DFT results

According to DFT-PBE, Ge$_{3}$Si$_{3}$N$_{8}$ (Pm) (+3% biaxial strain in the (100) plane) has a calculated band gap E$_{g}$ of 2.47 eV.
According to HSE06@PBE, a sheet of In2GaTe3 has a calculated band gap E$_{g}$ of 2.25 eV.
According to revPBE, CuGaOSe (R3m) (at 6 GPa) has a calculated band gap E$_{g}$ of 0.00 eV.
At the DFT-HSE06 level, tetragonal Ba1 Hf2 O6 Sr1 (P4/mmm) shows a calculated band gap E$_{g}$ of 5.23 eV.
According to DFT-PBEsol, GeHf$_{2}$N$_{4}$ (Pm) has a calculated band gap E$_{g}$ of 1.43 eV.
Experiment gives TlI (Cmcm) a band gap of 2.8 eV. According to HSE06@PBE, CsCl-type TlI has a calculated band gap E$_{g}$ of 1.90 eV.
According to HSE06@PBE, a sheet of HfZrSe4 (+1% biaxial strain in its plane) has a calculated band gap E$_{g}$ of 1.32 eV.
At the DFT (LDA) level, Li$_{2}$ZrN$_{2}$ (P$\bar{3}$m1) shows a calculated band gap E$_{g}$ of 1.64 eV.
At the DFT-PBEsol level, a sheet of P shows a calculated band gap E$_{g}$ of 0.69 eV.
At the DFT-r2SCAN level, LiAlTi$_{2}$O$_{6}$ (Pmm2) (at 3 GPa) shows a calculated band gap E$_{g}$ of 3.04 eV.
At the GW (G0W0 from PBE) level, alpha-CsPbI3 (Pm-3m) (at 4 GPa) shows a calculated band gap E$_{g}$ of 1.55 eV.
At the r2SCANh level, KRbInLiCl$_{6}$ (F$\bar{4}$3m) shows a calculated band gap E$_{g}$ of 4.38 eV.
At the DFT-r2SCAN level, IrCoCu2Al4 (Cmm2) (+2.25% uniaxial strain along [010], other dimensions held) shows a calculated band gap E$_{g}$ of 0.00 eV.
At the SCAN level, FeNi3GaAl3 (P4mm) shows a calculated band gap E$_{g}$ of 0.00 eV.
At the HSE06@PBE level, PbZrO$_{3}$ (Amm2) (-1% biaxial strain in the (001) plane) shows a calculated band gap E$_{g}$ of 3.68 eV.
At the DFT (LDA) level, PdCoSi (P$\bar{6}$2m) shows a calculated band gap E$_{g}$ of 0.00 eV.
According to PBE+D4, Ga3AlAs2Bi2 (Cm) has a calculated band gap E$_{g}$ of 0.00 eV.
At the revPBE level, Sr$_{2}$SnTiO$_{6}$ (Pmm2) shows a calculated band gap E$_{g}$ of 1.84 eV.
At the DFT-PBEsol level, Cd$_{2}$SSe (P$\bar{4}$m2) (+4.5% biaxial strain in the (001) plane) shows a calculated band gap E$_{g}$ of 0.49 eV.
According to DFT-HSE06, In$_{3}$GaN$_{4}$ (P3m1) (+1.5% biaxial strain in the (0001) plane) has a calculated band gap E$_{g}$ of 0.99 eV.
At the DFT (LDA) level, Al$_{5}$Cl$_{9}$ (R$\bar{3}$c) (at 6 GPa) shows a calculated band gap E$_{g}$ of 1.66 eV.
According to rev-vdW-DF2, Sn$_{2}$Si$_{3}$C$_{4}$Ge (R3m) (at 4.5 GPa) has a calculated band gap E$_{g}$ of 0.00 eV.
Experiment gives unstrained Al2Se3 (defect wurtzite, P63mc) a band gap of 3.1 eV (300 K). At the PBE+D4 level, Al$_{2}$Se$_{3}$ (R3) (+1.5% biaxial strain in the (0001) plane) shows a calculated band gap E$_{g}$ of 0.93 eV.
At the RPBE level, Fe$_{3}$Co$_{4}$Ni$_{2}$Si$_{3}$ (P$\bar{3}$m1) (+2% biaxial strain in the (0001) plane) shows a calculated band gap E$_{g}$ of 0.00 eV.
According to DFT-PBE, Fe$_{3}$Ni$_{5}$ (Pmm2) (+1% biaxial strain in the (001) plane, other dimensions held) has a calculated band gap E$_{g}$ of 0.00 eV.
According to GFN1-xTB (tight binding), AgCuCl$_{2}$ (P3m1) (at 4 GPa) has a calculated band gap E$_{g}$ of 1.60 eV.
At the DFT (LDA) level, BaTiO$_{2}$S (Pmm2) (-0.8% biaxial strain in the (010) plane) shows a calculated band gap E$_{g}$ of 1.34 eV.
Experimentally, MgGeO3 (Pbca) at ambient pressure has an optical gap of 5.68 eV (polycrystal, 295 K, diffuse reflectance). According to HSE06@PBE, clinopyroxene MgGeO$_{3}$ (C2/c) (at 3 GPa) has a calculated band gap E$_{g}$ of 4.26 eV.
According to DFT-PBEsol, CoNi$_{2}$ (P$\bar{3}$m1) (+6.75% shear strain between [1-100] and [0001]) has a calculated band gap E$_{g}$ of 0.00 eV.
According to DFT-HSE06, In$_{5}$PAs$_{3}$Sb (R3m) has a calculated band gap E$_{g}$ of 0.00 eV.
According to r2SCAN+rVV10, Ni$_{2}$Cu$_{2}$N (P4/mmm) has a calculated band gap E$_{g}$ of 0.00 eV.
At the DFT (LDA) level, a freestanding sheet of HfTiS$_{4}$ shows a calculated band gap E$_{g}$ of 0.41 eV.